- La2GeI2 in R-3m: vdW-DF3-opt2 mean atomic volume 36.7 Å³/atom [expt.: volume 37.51 Å³/atom (diffraction)]
- Rh3Be2 in I4/mmm: r²SCAN mean atomic volume 11.2 Å³/atom
- ZnGeO3 in Pmma: r²SCAN mean atomic volume 11.8 Å³/atom
- TiBF in P-3m1: r2SCAN+rVV10 mean atomic volume 10.1 Å³/atom
- Ra2LuBiO6 in Fm-3m: HSE06 mean atomic volume 15.9 Å³/atom
- cubic antiperovskite Mn3AgN: r²SCAN mean atomic volume 13.0 Å³/atom [expt.: volume 12.99 Å³/atom (diffraction)]
- Dy2NiAs2 in R-3m: r²SCAN mean atomic volume 20.4 Å³/atom
- LiDyRhBi in F-43m: r²SCAN mean atomic volume 19.0 Å³/atom
- Ge5Sb2Se8 in Cm: rev-vdW-DF2 mean atomic volume 24.3 Å³/atom
- Ta2O3I4 in C2/m: r2SCAN+rVV10 mean atomic volume 27.3 Å³/atom
- Sr2H2(BH4)I in R3m: r²SCAN mean atomic volume 18.3 Å³/atom
- Pt2NiSi in I4/mcm: r²SCAN mean atomic volume 13.4 Å³/atom
- VS in P6_3/mmc: r²SCAN mean atomic volume 15.7 Å³/atom [expt.: volume 14.21 Å³/atom (diffraction)]
- Li2ZrBi2 in P-3m1: r2SCAN+rVV10 mean atomic volume 24.3 Å³/atom
- Ir3Sn7 in Im-3m: r2SCAN+rVV10 mean atomic volume 20.7 Å³/atom [expt.: volume 20.45 Å³/atom (diffraction)]
- Pd4ZnAl3 in R-3m: PBEsol mean atomic volume 14.0 Å³/atom
- Mg3GaN3 in R3m: HSE06 mean atomic volume 12.1 Å³/atom
- CsLiPbGeO4 in Cmc2_1: r²SCAN mean atomic volume 18.2 Å³/atom
- KSrNbO4 in P4/nmm: r²SCAN mean atomic volume 14.9 Å³/atom
- Pb2TeI2 in P-3m1: vdW-DF3-opt2 mean atomic volume 39.1 Å³/atom
- KIn(CO3)2 in R-3: HSE06 mean atomic volume 13.4 Å³/atom
- Rb4Ag2PbBi in Amm2: r2SCAN+rVV10 mean atomic volume 38.9 Å³/atom
- NaOH·H2O in Pna21: r²SCAN mean atomic volume 8.8 Å³/atom
- SrHSeBr in C2/m: optB86b-vdW mean atomic volume 29.1 Å³/atom
- V2MoP in P4_2/mmc: r²SCAN mean atomic volume 12.9 Å³/atom
- RbBaIrH6 in R-3m: r²SCAN mean atomic volume 15.4 Å³/atom
- MgHgPb in P4mm: r²SCAN mean atomic volume 24.3 Å³/atom
- PbBi2O4 in R-3m: PBE mean atomic volume 20.6 Å³/atom
- Ti4Mo2TcCu in P4/mmm: PBE mean atomic volume 15.4 Å³/atom
- Ba8HfSn7O24 in R-3m: r²SCAN mean atomic volume 14.2 Å³/atom
- ICl in P2_1/c: r2SCAN+D4 mean atomic volume 34.9 Å³/atom [expt.: volume 35.72 Å³/atom (diffraction)]
- TlPb6S7 in R-3: r²SCAN mean atomic volume 26.6 Å³/atom